{"formula": "Co1 Ga1 Ir1 Sc1", "sg": "F-43m, no. 216", "xc": "DFT (r2SCAN)", "formation energy per atom [eV/atom]": -0.6}
{"formula": "Co6ZnGaGe4", "sg": "P6/mmm", "xc": "DFT (PBEsol)", "formation energy per atom [eV/atom]": -0.2}
{"formula": "ordered BiSeI0.5Br0.5", "sg": "Pm, no. 6", "xc": "rVV10", "mean atomic volume [A^3/atom]": 34}
{"formula": "Al2 W1", "sg": "Cmcm, no. 63", "case": "at 1.5 gigapascals", "xc": "hybrid DFT (HSE06)", "lowest optical phonon frequency at Γ (imaginary shown as negative) [cm-1]": 130.2}
{"formula": "Ga1 Pt4 Si1", "sg": "P4/mmm, no. 123", "xc": "MACE-MPA-0 (machine-learned potential)", "compression modulus [GPa]": 174}
{"formula": "ordered Zn0.5Cd0.5S0.5Se0.5", "sg": "Cm, no. 8", "case": "ε_biax = +0.5% in the (001) plane", "xc": "hybrid DFT (HSE06)", "calculated Eg^dir [eV]": 2.142, "expt.": "Zn0.5Cd0.5S0.5Se0.5 (wurtzite, P63mc): band gap = 2.45 eV (film, 300 K, optical transmission)"}
{"formula": "YLu3Sb2Te2", "sg": "Cm", "xc": "DFT (PBEsol)", "formation energy per atom [eV/atom]": -1.2}
{"formula": "Hf1 N2 O1 Zr1", "sg": "I4mm, no. 107", "case": "under uniaxial strain of +0.5% in the [110] direction", "xc": "DFT (PBEsol)", "energy relative to the unstrained structure [meV/atom]": 0.316, "tension-positive uniaxial stress [GPa]": 1.146}